Within MS-PBEl, Zr$_2$Se in P6$_3$/mmc is found to have an average DOS within approximately ±0.2 eV of the Fermi level of 0.534 states/eV per atom.
NbGaF$_6$ in P312 was studied in SevenNet-0 (machine-learned potential) (remark: doubtful: it relaxed to a cell whose proportions differ from the given one's by over 8%; without LO-TO splitting), where its maximum zone-center phonon frequency (no LO-TO splitting) equals 631 1/cm.
Within DFT-r2SCAN, In3PS3 in Cm (on the lattice of In3AsS3) (remark: without LO-TO splitting) is found to have a maximum zone-center phonon frequency (no LO-TO splitting) of 347 1/cm.
Within DFT-PBEsol, YSeF in P$\bar{6}$m2 is found to have a static k value of 17.0.
Within DD-RSH-CAM, Sr6Bi3IBr2 in C2/m (+1.5% biaxial strain in the (001) plane) is found to have a calculated smallest direct gap of 1.664 eV.
Ba$_2$PtZnSb$_2$ in Amm2 was studied in DFT-r2SCAN, where its mean atomic volume equals 30.8 Å^3/atom.
Within DFT-r2SCAN, CuPd$_5$As in P4/mmm is found to have an average DOS within approximately ±0.2 eV of the Fermi level of 0.462 states/eV per atom.
SnCd$_4$Se$_5$ in I$\bar{4}$ was studied in DFT-r2SCAN, where its electron band mass equals 2.05 m_0.
Within SCAN, YIn$_2$Al in P4/mmm (remark: doubtful) is found to have an average DOS within approximately ±0.2 eV of the Fermi level of 0.433 states/eV per atom and a mean carrier speed at the Fermi energy of 6.660 10⁵ m/s.
Hg$_4$Zn$_3$Se$_2$Te$_5$ in R3m (+1.6% (11$\bar{2}$0) biaxial strain) was studied in DFT-PBEsol (remark: without LO-TO splitting), where its maximum zone-center phonon frequency (no LO-TO splitting) equals 205 1/cm.
ZrGeO$_4$ in Cmmm (at p = 4 GPa) was studied in DFT-PBEsol (remark: without LO-TO splitting), where its maximum zone-center phonon frequency (no LO-TO splitting) equals 803 1/cm. Experiment gives ZrGeO4 (I41/a) at ambient pressure a highest zone-centre phonon of 802 cm⁻¹ (powder, Raman spectroscopy).
Within DFT-PBEsol, Li$_2$BaSrSb$_2$ in P$\bar{3}$m1 is found to have an electron band mass of 0.35 m_0.